Computed values

crystal, space group, system, experiment, method, result
Rh-Pb compound RhPb2, Fddd, -, -, DFT (r2SCAN), N(E) within ~0.4 eV of E_F 0.563 states/eV per atom
Nb-Co-Cu compound Nb3Co2Cu, P4/mmm, -, -, MACE-MPA-0 (machine-learned potential), lowest zone-center optical phonon frequency (negative if imaginary) 70.72 cm-1
Ge6H12N3OP, R3m, -, -, r2SCAN+rVV10, E_f 0.0 eV atom⁻¹
Cu2TiSe2Te, Imm2, "+3% (001) biaxial strain, out-of-plane dimension fixed", -, SCAN+rVV10, m_e* 1.14 m₀
Fe-Cu-Pt-Pd compound FeCu2Pt2Pd4, Imm2, -, -, DFT (PBEsol), magnetization M 0.5 μB/atom
Mo-Fe compound Mo3Fe2, P4/mmm, -, -, SevenNet-l3i5 (machine-learned potential), lowest zone-center optical phonon frequency (negative if imaginary) 58.04 cm-1
Sc-Ag-Tl-Al compound Sc4Ag2TlAl, R-3m, -, -, HSE12s, N(E) within ~0.2 eV of E_F 0.450 states/eV per atom
C8H6S2, P21/c, +1.5% axial strain along [001] at fixed cross-section, -, HSE06+D3, avg. NN distance r_NN 1.195 Å; minimum first-shell coordination distance d_min of H 1.079 Å; longest H bond length in the first coordination shell 1.082 Å
Sc4PtCu2Ga, R-3m, -, -, DFT (r2SCAN), volume per atom 18 Å³ per atom
HfZr3O8 (hafnium zirconium oxide), C222, -, -, DFT (PBEsol), theoretical band gap 4.0 eV
La-Ni-Cd compound LaNiCd, P-62m, -, -, MACE-MPA-0 (machine-learned potential), lowest zone-center optical phonon frequency (negative if imaginary) 62.64 cm-1
Mg-Hf-Ti-Ag compound Mg3HfTi2Ag6, Cmmm, -, -, DFT (r2SCAN), magnetization M 0.3 μB/atom
Ba2BiBr (barium bismuth bromide), R-3m, -, -, DFT (r2SCAN), C33 23.00 GPa; C44 15.15 GPa; isotropic Poisson ratio (VRH) 0.254; longitudinal sound velocity v_l (polycrystalline) 2.644 km s⁻¹; isotropic aggregate V_S 1.519 km s⁻¹; Debye temperature Θ_D from the average sound velocity 142.8 K
NiPdSn2, P21/m, -, -, PET-OMat-S (machine-learned potential), B_0 98 GPa
CdO, Fm-3m, -, -, vdW-DF3-opt1, N(E) within ~0.2 eV of E_F 0.244 states/eV per atom; Fermi velocity averaged over the Fermi surface 2.350 10⁵ m/s
KSrCO3F, P-6m2, biaxially strained by -3% in the (0001) plane, "unstrained KSrCO3F (P-6m2): optical gap 6.36 eV (single crystal, UV transmission cut-off wavelength)", HSE06@PBE, theoretical band gap 6.1 eV